Simulation summary

DFT-PBE run on Ni (nickel) [Fm-3m] finished: elastic constant C12 = 157.1 GPa, elastic constant C44 = 130.6 GPa, largest spin moment on one atom = 0.673 μB [measured: C12 = 150 GPa (10 MHz pulse-echo), C44 = 124.7 GPa (fcc), ordered moment = 0.6 μB (fcc, for Ni, 0 K, neutron diffraction)]
DFT-r2SCAN run on beta-cobalt finished: elastic constant C12 = 173.6 GPa, elastic constant C44 = 162.9 GPa, largest spin moment on one atom = 1.875 μB, Poisson's ratio (Hill average) = 0.285, longitudinal speed of sound in a polycrystal = 6.225 km/s, transverse speed of sound in a polycrystal = 3.411 km/s [measured: C12 = 160 GPa (298 K), C44 = 92 GPa (298 K), Poisson's ratio = 0.337 (β (fcc), 298 K); Co (P63/mmc): transverse speed of sound = 3.1 km/s (293 K); Co (cubic close-packed (fcc), nanocrystalline, Fm-3m): ordered moment = 1.8 μB (film, 21.6 nm, for Co, 300 K, SQUID magnetometry); Co (fcc + hcp): longitudinal speed of sound = 5.749 km/s (polycrystal, cast, mixed 33% fcc and 67% hcp)]